formula & space group & case & observed & method & remark & result \\
\hline
In3Ga3N3PAs2 & P1, triclinic & - & - & PET-OMAD-S (machine-learned potential) & - & bulk modulus B0 87 GPa \\
AlVO4 & C2/m & - & - & PET-MAD-S 1.6 (machine-learned potential) & without LO-TO splitting & maximum zone-center phonon frequency (no LO-TO splitting) 949 cm^-1 \\
Ta4Nb4AsP7 & Cm, monoclinic & Zr substitutional on Ta (Zr_Ta) (site 2 of 4), sublattice concentration 1/8 & - & WC & - & density of states within about 0.4 eV of the Fermi energy 0.358 states/eV per atom \\
CaOBr & - & Cl substitutional on Br (Cl_Br) in a sheet, sublattice concentration 1/8 & - & SG4 & - & E_vac − E_CBM 4.05 eV \\
K8Na3Tl13 & R-3m & neutral Na-on-Tl antisite (next to 5 K, 1 Na and 6 Tl), 24-atom cell & - & WC & - & density of states within about 0.4 eV of the Fermi energy 0.412 states/eV per atom \\
Sc4HfN4 & R-3m & (10-11) surface, 11.0 Å film & - & HSE & - & calculated energy band gap 0.00 eV \\
LaRuSn (001) & C2/m, monoclinic & 5.0 Å thin film & - & r²SCAN & - & surface formation energy 0.70 J/m^2 \\
In3Se2S2 & C2/m & (110) surface, 3.7 Å film & - & r2SCAN+rVV10 & - & surface formation energy 0.53 J/m^2 \\
In4GaAl3N8 & Cm & neutral N vacancy (site 6 of 8), 32-atom cell & - & DFT-LDA & doubtful & cell spin magnetic moment 0.132 Bohr magnetons; largest local magnetic moment (spin contribution) 0.033 Bohr magnetons \\
SiSe2 & P21/c, monoclinic & - & - & r2SCAN+rVV10 & - & cell length a 6.295 Å; unit-cell edge length b 17.03 Å; c-axis length 6.168 Å; β (conventional cell) 100.2 degrees \\
Ba2Pd4AuSn3 & P-4m2 & neutral Sn vacancy (4-fold site), 40-atom cell, from the pure elements & - & HSE & doubtful: it includes the strain energy of another functional's geometry & defect formation energy 1.37 eV \\
TaVRuAl (110) & F-43m, cubic & 8.7 Å thin film & - & DFT-LDA & - & density of states within about 0.2 eV of the Fermi energy 0.948 states/eV per atom; spin polarisation near the Fermi level 21.11 %; largest local magnetic moment (spin contribution) 1.697 Bohr magnetons \\
MgAg2Sn & P4/mmm, tetragonal & Al substitutional on Sn (Al_Sn), sublattice concentration 1/8 & - & GGA-PBEsol & - & energy of substitution 0.09 eV \\
CsKNa2Te2 & P4mm, tetragonal & neutral Na-site vacancy (V_Na), 24 atoms/cell & - & GGA-PBEsol & doubtful: the moment doesn't fit the electron count, so bands are partly filled on this k-mesh & cell spin magnetic moment 0.790 Bohr magnetons; largest local magnetic moment (spin contribution) 0.112 Bohr magnetons \\
In2Ga6P7As & Cm, monoclinic & neutral In-site vacancy (V_In) (next to 4 P), 32 atoms/cell & - & GGA-PBEsol & - & calculated width of the largest electronic gap close to EF 0.744 eV; calculated ε(lowest unoccupied) − ε(highest occupied) 0.000 eV \\
Cs3RbAu4O4 & Imm2, orthorhombic & - & - & MACE-MPA-0 (machine-learned potential) & - & transverse elastic wave velocity in the polycrystal 1.161 km s⁻¹; Debye temperature from elastic constants 128.1 K \\
Mn2TiCrTe6 & R3 & neutral Te vacancy (site 2 of 2), 30-atom cell & - & r²SCAN & - & average outward relaxation of the first-neighbor shell around the defect 0.236 Å; largest displacement of a host atom 0.355 Å \\
Lu2TlF7 (100) & Cmmm, orthorhombic & 10.3 Å thin film & - & GGA-PBEsol & - & E_vac − E_CBM 2.42 eV \\
Mg2Ga (10-10) & P-62m, hexagonal & 20.1 Å thin film & - & DFT-LDA & - & density of states within about 0.2 eV of the Fermi energy 0.334 states/eV per atom \\
BaAg2Al2 & P4/nmm, tetragonal & - & - & r²SCAN & - & cell length a 4.609 Å; c-axis length 11.20 Å; density 5.684 g cm⁻³; average nearest-neighbor distance ⟨dNN⟩ 2.850 Å; smallest interatomic separation 2.651 Å \\
ZrIr & P21/m, monoclinic & - & - & r²SCAN & - & density of states within about 0.4 eV of the Fermi energy 0.398 states/eV per atom \\
Sc5Ga2Si & Fmmm, orthorhombic & neutral Ga-on-Sc antisite (Ga_Sc) (14-fold site), 32 atoms/cell & - & MS0 & - & density of states within about 0.4 eV of the Fermi energy 0.855 states/eV per atom \\
Li6PO5Cl & F-43m & - & a = 8.223 Å (X-ray diffraction) & r²SCAN & - & cell length a 8.207 Å \\
Cs2AgAs & Cmcm, orthorhombic & neutral Cs-site vacancy (V_Cs), 32-site supercell, all Δμ = 0 relative to the elemental phases & - & SevenNet-0 (machine-learned potential) & - & defect formation energy 0.48 eV \\
Ba2AuO4 & I4/mmm, tetragonal & - & - & GGA-PBEsol & - & bulk modulus B0 110 GPa \\
beta-Al2TiO5 & Cmcm, orthorhombic & Sn substitutional on Ti (Sn_Ti), sublattice concentration 1/6 & - & optB86b-vdW & - & calculated width of the largest electronic gap close to EF 3.187 eV; calculated ε(lowest unoccupied) − ε(highest occupied) 3.187 eV \\
MgScCu2Ga2 & P-3m1, trigonal & neutral Ga-on-Sc antisite (Ga_Sc), 36-site supercell, all Δμ = 0 relative to the elemental phases & - & SevenNet-l3i5 (machine-learned potential) & - & defect formation energy 1.86 eV \\
PtNi2Ag3O6 (010) & C2/m, monoclinic & 4.5 Å thin film & - & r²SCAN & - & magnetic moment per atom 0.25 μ_B/atom \\
LiSb3O4Cl2 & Amm2, orthorhombic & - & - & r2SCAN+rVV10 & - & electron effective mass 0.56 m₀ \\
Pt4NiAu & P4/mmm, tetragonal & neutral Pt-site vacancy (V_Pt) (next to 4 Au and 8 Pt), 24-site supercell, all Δμ = 0 relative to the elemental phases & - & SevenNet-0 (machine-learned potential) & - & defect formation energy 0.32 eV \\
Ba2Ge6Te7Se & Cm, monoclinic & - & - & r²SCAN & doubtful: it includes the strain energy of another functional's geometry & formation enthalpy -0.49 eV per atom \\
TiVCrMn & P4mm, tetragonal & - & - & r²SCAN & - & density of states within about 0.4 eV of the Fermi energy 1.105 states/eV per atom \\